Simulation summary

Within SCAN, CdHg3SeTe3 (space group Cm) (remark: doubtful: it includes the strain energy of another functional's geometry) is found to have an enthalpy of mixing ΔH_mix from the Cm end members Cd4SeTe3 and Hg4SeTe3 of -8.632 meV atom⁻¹.

manganese cobalt bismuth antimonide (MnCoBi2Sb2) (space group Pm) was studied in SevenNet-l3i5 (machine-learned potential), where its Voigt–Reuss–Hill shear modulus equals 21.55 GPa, its E_Hill equals 57.94 GPa and its maximum zone-centre phonon frequency ω_max of the modelled cell equals 206.9 cm-1.

Within MS2, the V_{Sn}⁰ defect (site 2 of 4) in Sn4Ge7Si (space group P3m1) (36-site supercell, all Δμ = 0 relative to the elemental phases) (remark: doubtful: it includes the strain energy of another functional's geometry) is found to have an energy of formation of 2.15 eV.

Within GGA-PBEsol, the V_{Ta}⁰ defect in tantalum boride (TaB) (space group Fm-3m) (Ta-rich environment, 32 atoms per supercell) is found to have an energy of formation of 7.19 eV.

The Al_{Ga}⁰ defect in GaAlB4N6 (space group P3m1) (48-atom host supercell) was studied in GGA-PBE, where its average outward movement of the atoms coordinating the defect site equals -0.041 Å and its greatest distance moved by any host atom equals 0.057 Å.

Within HSE03, the (110) surface plane of titanium tin sulfide (TiSnS4) (space group Imma) (film 7.5 angstroms in thickness) is found to have a theoretical direct gap E_g,dir of 1.206 eV.

The (010) surface of Cu2SnS3 (space group Cc) (17.1 Å film) was studied in HSE03, where its valence band maximum below the vacuum level equals 5.47 eV. In experiments on Cu2SnS3 (Cc), the ionisation energy is 5.18 eV (powder, photoemission yield spectroscopy).

manganese cobalt oxide (Mn2CoO3) (space group Immm) was studied in GGA-PBE, where its density of states within about 0.2 eV of the Fermi energy equals 0.557 states/eV per atom, its spin polarization near E_F equals 9.44 % and its largest on-site spin moment equals 4.171 μ_B.